Task: estimate the r2SCAN+rVV10 result for LiCuTe (space group P63mc, #186).
Answer: atomic volume 18.6 A^3/atom

Q: What does r2SCAN+rVV10 give for ZrSnW2N6 (space group P3, #143)?
A: The theoretical density is 6.83 g cm⁻³, the energy above the convex hull of competing phases is 63 meV per atom, the cohesive energy (E_coh) is 6.20 eV/atom and the N(EF) is 0.07 per eV per atom.

Task: estimate the DFT-r2SCAN result for the NiPt(001) surface (space group Pmma, #51).
Answer: surface formation energy 1.84 J/m²

Q: What does HSE06+D3 give for HfWO5 (space group P-1, #2)?
A: The calculated band-gap energy is 3.39 eV.

Q: What does DFT-r2SCAN give for Mn2FeGa (space group Cmcm, #63) (remark: the magnetic order is undecided)?
A: The largest atomic magnetic moment is 3.35 μB, the net magnetization is 1.97 T, the spin polarization ratio at the Fermi energy (absolute value) is 47 % and the energy by which FM order is favored over the best competing order is 2 meV per magnetic atom.
When Mn2FeGa (tetragonal Heusler (D0_22-type), I4/mmm) is measured, the saturation moment per atom is 0.1775 μB (5 K, magnetometry).

Task: estimate the DFT-r2SCAN result for CaP (space group P63/mmc).
Answer: calculated band-gap energy 0.70 eV

Task: estimate the DFT-r2SCAN result for Ga7Ge2 (space group Pmna, #53).
Answer: magnetic moment per atom 0.00 Bohr magnetons per atom

Task: estimate the DFT-r2SCAN result for Cs4AgBiTe (space group R3m, #160).
Answer: atomic volume 54.5 A^3/atom

Task: estimate the DFT-HSE06 result for chalcopyrite copper thiogallate.
Answer: calculated band-gap energy 2.15 eV
As measured, it has a band gap of 2.33 eV.

Q: What does DFT-r2SCAN give for Nb12MnIr3 (space group Fm-3)?
A: The atomic volume is 17.0 A^3/atom.

Q: What does DFT-r2SCAN give for Ti12MnC6 (space group R-3, #148)?
A: The ΔEf is -0.66 eV/atom.

Task: estimate the DFT-r2SCAN result for YbS2 (space group Pa-3, #205).
Answer: ΔEf -1.54 eV/atom